Compound	Symmetry	System	experiment	Functional	Remark	Highest optical phonon frequency at Γ [cm⁻¹]
fluorite-type cobalt disilicide	-	at 5 GPa	-	DFT (LDA)	without LO-TO splitting	364
ordered AlTe0.25Se0.5S0.25	P3m1	-	-	PBE+D3(BJ)	without LO-TO splitting	461
TiS (titanium monosulfide)	P63/mmc	-	-	DFT-r2SCAN	without LO-TO splitting	346
CdSnO2	P4mm	at 0.5 GPa	-	rev-vdW-DF2	without LO-TO splitting	467
hcp silver	-	(0001) in-plane biaxial strain of -1.2%	-	DFT-r2SCAN	without LO-TO splitting	164
Hg6ZnS7	I-4m2	-	-	Stillinger-Weber (force field)	without LO-TO splitting	427
MoN (molybdenum mononitride)	P63/mmc	(0001) in-plane biaxial strain of -1.6%	-	PET-OMAD-S (machine-learned potential)	without LO-TO splitting	631
GeBiIn3Te7	P3m1	-	-	rVV10	without LO-TO splitting	142
LiCaGaAs2	P3m1	-	-	DFT-PBE	without LO-TO splitting	370
chalcopyrite CuGaSe2	I-42d	-1% uniaxial strain along [001]	unstrained CuGaSe2 (I-42d): highest zone-centre phonon 257 cm⁻¹ (polarised infrared reflectivity)	DFT-PBEsol	without LO-TO splitting	244
InTe (indium monotelluride)	I4/mcm	(001) in-plane biaxial strain of +1%	-	DFT (LDA)	without LO-TO splitting	189
BaTiO3 (barium titanate)	Amm2	-	highest zone-centre phonon 532 cm⁻¹ (Raman scattering)	DFT-PBEsol	without LO-TO splitting	521
Ga2AlAs2Sb	Imm2	uniaxially strained by -1.5% along [100]	-	DFT-r2SCAN	without LO-TO splitting	367
BaAl2ZrO6	R32	at 6 GPa	-	PET-OMAD-S (machine-learned potential)	without LO-TO splitting	774
ordered CdS0.5Se0.5	P3m1	-	-	DFT (LDA)	without LO-TO splitting	270
B1 niobium carbide	-	-	zone-centre TO phonon 17 THz (zone-centre optical mode, TO and LO not distinguished)	PET-OMat-S (machine-learned potential)	without LO-TO splitting	476
NaHgP	P63mc	-	-	PET-OMAD-S (machine-learned potential)	without LO-TO splitting	237
InGa2P2As	P3m1	-	-	GFN1-xTB (tight binding)	without LO-TO splitting	339
B3 magnesium telluride	-	-	MgTe (phase not stated): zone-centre TO phonon 235 cm⁻¹ (300 K, Raman spectroscopy)	DFT-PBEsol	without LO-TO splitting	239
ordered Sc0.5In0.25Al0.25N	P4/mmm	-	-	DFT-PBEsol	without LO-TO splitting	741
ScInN2	R-3m	-1% biaxial strain in the (0001) plane	-	DFT-PBE	without LO-TO splitting	575
ordered WSe0.5Te1.5	-	sheet	-	rev-vdW-DF2	without LO-TO splitting	258
ordered In0.5Ga0.375Al0.125N	Pm	-	-	PET-OMAD-S (machine-learned potential)	without LO-TO splitting	692
RuCoAl2	P4/mmm	(001) in-plane biaxial strain of -2.4%	-	DFT (LDA)	without LO-TO splitting	399